Compound	Space group	Case	Functional	Result	expt.
Co4Si3O12	I-42d	-	r²SCAN	cell volume per atom 9.2 A^3/atom	-
zirconium nitride (ZrN)	P63/mmc	wavelength: 633, thickness: 10	PBEsol, from the optical spectrum	ω_p,intra 5.20 eV	ZrN (Fm-3m): plasma energy 8.07 eV (film, 295 K, Drude-Lorentz fit to published optical spectra)
thallium cadmium telluride (Tl4CdTe3)	I4/mcm	-	r²SCANh	theoretical density 8.66 g/cc	-
thortveitite-type Mg2As2O7	-	-	HSE	ΔE_f -1.94 eV atom⁻¹	-
Au16Mg4La6Ca9Li10Te15	P4/mmm	wavelength: 633, thickness: 10	r²SCAN, from the optical spectrum	ω_p,intra 3.28 eV	-
GaBeNS	R3m	carriers: holes	HSE	minimum effective mass of holes over all directions at the HSE06 level 0.72 m₀; assured DOS mass m_d* for holes from HSE06 1.15 m₀; valence-band N_v*K* at the HSE06 level 1.1; assured N_v*K* for holes (HSE06) 1.1; HSE06 minimum direct VB1–VB2 splitting near the VBM 0.07 eV	-
In8GaPb2	C2/m	-	r²SCAN	net spin moment 0.00 μB/atom	-
lithium titanium sulfide (LiTi3S4)	P-3m1	(10-11) facet	r²SCAN	surface energy σ 0.80 J m⁻²	-
As2SeS2	P21	-	r²SCAN+rVV10	ΔE_f -0.16 eV atom⁻¹	-
yttrium tungsten oxide (YW2O6)	Pmc21	(210) facet	r²SCAN	surface energy σ 1.38 J m⁻²	-
CdCs2SiSe4	Pca21	temperature: 300	Boltzmann equation in r²SCAN+rVV10	orientation-averaged phonon thermal conductivity at room temperature from r²SCAN Boltzmann transport calculations 0.33 W/m-K; r2SCAN+vdW average phonon linewidth-to-frequency ratio at room temperature 5.3 %; wave-like tunneling fraction of the lattice thermal conductivity at room temperature from r2SCAN with van der Waals corrections 57 %	-
strontium tin fluoride (SrSnF4)	P4/nmm	-	r²SCAN	shear modulus μ 11 GPa; Young's modulus E 29 GPa	-
zirconium ruthenium antimonide (Zr5RuSb3)	P63/mcm	(11-20) facet	r²SCAN	electron work function 3.72 eV	-
Nb4Zr2Hf2AgBa4Rb3O24	Cmm2	-	HSE	theoretical E_gap 3.77 eV	-
(110) ordered Ge0.75Si0.25O2 surface	Immm	-	r²SCAN	surface energy σ 1.20 J m⁻²	-
nickel beryllium arsenide (NiBeAs)	F-43m	-	r²SCAN	net spin moment 0.00 μB/atom	-